Computed values

DyThNi4 intermetallic in Pmmm was studied in r²SCAN, where its cell volume per atom equals 17.5 A^3/atom.

CuAlTeS in I212121 was studied in r2SCAN+rVV10, where its cell volume per atom equals 22.3 A^3/atom.

Within r²SCAN, CaWO4 (calcium tungsten oxide) in P2/c is found to have a cell volume per atom of 12.7 A^3/atom. In the lab, CaWO4 (I41/a) shows a volume of 13.03 Å³/atom (diffraction).

Within r²SCAN, Cs2NaVO4 in P21/m is found to have a cell volume per atom of 19.4 A^3/atom. Measurements on Cs2NaVO4 (P21/m) find a volume of 20.14 Å³/atom (diffraction).

Within r²SCAN, CaNiC2 in Amm2 is found to have a cell volume per atom of 12.4 A^3/atom.

Within r²SCAN, Mg4Te3S in Pmm2 is found to have a cell volume per atom of 30.6 A^3/atom.

Within r²SCAN, RbIrF6 (rubidium hexafluoroiridate(V)) in R-3m is found to have a cell volume per atom of 16.3 A^3/atom.

Within r2SCAN+rVV10, Ga4Ge3O12 in P-1 is found to have a cell volume per atom of 9.7 A^3/atom.

Within r²SCAN, Ag2MnSiSe4 in Pmn21 is found to have a cell volume per atom of 24.8 A^3/atom.

Within r²SCAN, the titanium gallium carbide Ti6GaC3 in P21/m is found to have a cell volume per atom of 13.1 A^3/atom.

V6CoNi intermetallic in Pm-3 was studied in r²SCAN, where its cell volume per atom equals 12.4 A^3/atom.

the calcium manganese gallium germanide CaMn6GaGe5 in P-6m2 was studied in r²SCAN, where its cell volume per atom equals 15.7 A^3/atom.